## LaScO3 in P21/m, neutral La vacancy, 30-atom cell
r2SCAN results
calculated largest Eg near the Fermi energy: 3.424 eV
calculated E_gap (HOMO-LUMO): 0.522 eV
experimental value: undoped LaScO3 (Pnma): band gap = 6.0 eV (onset of optical conductivity)